Task: estimate the HSE06 result for the point defect Ti_Sc in Ga2IrSc (space group P2_1/m) (1 out of 8).
Answer: electronic density of states near the Fermi level (within about 0.4 eV) 0.442 states/eV per atom

Q: What does SG4 give for the (100) MoW4Nb surface (space group C2/m) (11.7 Å thick)?
A: The electronic density of states near the Fermi level (within about 0.2 eV) is 0.676 states/eV per atom.

Task: estimate the HSE12s result for the (110) surface of CrFeSb4 (space group P2/m) (11.1 Å film).
Answer: calculated energy band gap 0.00 eV

Q: What does LDA give for Ge substituting for In in MgIn2Bi (space group P4/mmm) (1 in 16) (remark: doubtful)?
A: The electronic density of states near the Fermi level (within about 0.4 eV) is 0.426 states/eV per atom.

Q: What does HSE06 give for the (11-20) Al4P2AsSb surface (space group P3m1) (10.0 Å thick)?
A: The calculated E_g (direct) is 1.821 eV.

Task: estimate the HSE06 result for VZr2C (space group P6_3/mmc).
Answer: calculated energy band gap 0.00 eV

Task: estimate the r2SCAN+SOC result for the (001) HfAs surface (space group Cmcm) (4.4 Å thick).
Answer: E_vac − E_CBM 4.16 eV

Q: What does PBEsol give for the point defect Al_Sn in a sheet of SnZrS2Se2 (-0.5% in-plane biaxial strain, 25% Al doping) (remark: doubtful)?
A: The workfunction is 6.29 eV.

Q: What does PBEsol give for the point defect O_N in Zr4PN2 (space group Cmcm) (1 out of 8)?
A: The ΔE_sub is -1.38 eV.

Q: What does r2SCAN give for a slab cut parallel to the (10-10) plane of Al3CuNi2Y3 (thickness t ≈ 12 Å (ordered-cell indices), La substitution at the outermost Y sites)?
A: The electronic density of states near the Fermi level (within about 0.2 eV) is 0.700 states/eV per atom.

Task: estimate the PBEsol result for the neutral point defect Pd_Ti in Pd5TiSi (space group P4/mmm) (28-site supercell, all Δμ = 0 relative to the elemental phases).
Answer: formation enthalpy 2.29 eV

Task: estimate the HSE06 result for the point defect Ga_Zn in ZnBF5 (space group C2/c) (1 out of 4).
Answer: lattice parameter along the a axis 7.176 Å, unit cell dimension b 8.272 Å, cell parameter along the c axis 7.218 Å, avg. dopant–NN distance (2 neighbors) 1.955 Å and per-atom volume change ΔV/V_0 3.640 %

Q: What does vdW-DF-cx give for the (100) InBa2 surface (space group Pnma) (11.7 Å thick)?
A: The calculated energy band gap is 0.00 eV.

Q: What does AM05 give for NiFeZr2Hf2As2 (space group Pm)?
A: The electronic density of states near the Fermi level (within about 0.4 eV) is 0.747 states/eV per atom.

Task: estimate the HISS result for the (11-20) ordered Mg0.2Cd0.8Te surface (space group R3m) (6.9 Å thick).
Answer: calculated energy band gap 2.72 eV

Task: estimate the HSE06 result for the (110) AuLa3S6 surface (space group P-1) (7.1 Å thick).
Answer: E_vac − E_CBM 4.17 eV

Task: estimate the HSE06 result for the point defect Si_P (site 1 of 5) in ordered Ta0.375Nb0.625P (space group P1) (1 out of 16).
Answer: calculated electronic gap between occupied and empty levels 0.000 eV

Experimentally, ZnCaGe2O6 (C2/c) has a = 10.166, b = 9.01, c = 5.437 Å (published diffraction cell, on the paper's own axes).
Task: estimate the HSE06 result for pyroxene ZnCaGe2O6.
Answer: lattice parameter along the a axis 10.19 Å, unit cell dimension b 9.034 Å, cell parameter along the c axis 5.448 Å, mass density 4.764 g/cm3, mean nearest-neighbor separation 1.830 Å and interaxial angle β in the conventional cell 105.5 deg

Task: estimate the SOGGA result for the neutral point defect Te_i in ordered HfSe1.75Te0.25 (space group P3m1) (36-site supercell, all Δμ = 0 relative to the elemental phases) (remark: doubtful: it includes the strain energy of another functional's geometry).
Answer: formation enthalpy 1.65 eV

Q: What does HSE06+D3 give for a sheet of Ca2PbI6 (space group P-31m) (1 layer)?
A: The calculated E_g (direct) is 4.420 eV and the orientationally averaged effective hole mass (harmonic average) is 1.498 mₑ.

Q: What does PBEsol give for the (100) stannite HgCu2SiTe4 surface (space group I-42m) (6.1 Å thick)?
A: The E_surf is 0.50 J/m2.

Task: estimate the rMS-RPBEl result for the point defect Mo_Mg in VMgO3 (space group Cmcm) (doped with 25% molybdenum).
Answer: total spin magnetic moment of the cell 6 Bohr magnetons and maximum site-projected spin moment 2.109 Bohr magnetons

Task: estimate the HSE06 result for Re substituting for V in HfV2O7 (space group Pa-3) (1 in 8).
Answer: calculated widest band gap in the vicinity of the Fermi level 2.699 eV, calculated electronic gap between occupied and empty levels 1.245 eV, total spin magnetic moment of the cell 2 Bohr magnetons and maximum site-projected spin moment 0.794 Bohr magnetons

Task: estimate the LDA result for the (001) MgCaGe surface (space group Pnma) (8.3 Å thick) (remark: doubtful: the gap is so narrow that the bands may be crossed or inverted).
Answer: calculated E_g (direct) 0.050 eV

Q: What does r2SCAN+SOC give for the point defect P_Se in Co3Se4 (space group I4_1/amd) (1 out of 16)?
A: The electronic density of states near the Fermi level (within about 0.4 eV) is 0.714 states/eV per atom.

Task: estimate the PBEsol result for a neutral Te vacancy (site 5 of 6) in a sheet of Bi5SbSe3Te6 (30-atom cell) (remark: doubtful).
Answer: E_vac − E_CBM 4.44 eV

In the lab, AlMn (P4/mmm) shows a = 2.77, c = 3.54 Å (τ, tetragonally distorted CsCl type).
Q: What does PBEsol give for AlMn (space group P4/mmm)?
A: The lattice parameter along the a axis is 2.730 Å and the cell parameter along the c axis is 3.417 Å.

Task: estimate the HSE06 result for a neutral Cd vacancy (site 2 of 3) in Cd3Zn3Se5Te (space group Cm) (36-atom cell) (remark: doubtful: the run may have ended in a false, metastable or unconverged electronic or spin state).
Answer: calculated widest band gap in the vicinity of the Fermi level 1.661 eV and calculated electronic gap between occupied and empty levels 0.000 eV

Q: What does SCAN+rVV10 give for Ni5Si2 (space group Cccm)?
A: The electronic density of states near the Fermi level (within about 0.4 eV) is 0.571 states/eV per atom.

Q: What does HSE06 give for the (11-20) ZnHg2MgS4 surface (space group R3m) (4.0 Å thick)?
A: The calculated E_g (direct) is 3.280 eV.

Task: estimate the PET-OMat-S (machine-learned potential) result for Sn2Ge8S2Te7Se (space group Pm).
Answer: K_0 30 GPa

Q: What does HSE06 give for the point defect Na_Au in beta-AuTi3 (space group Pm-3n) (1 out of 8)?
A: The ΔE_sub is 4.95 eV.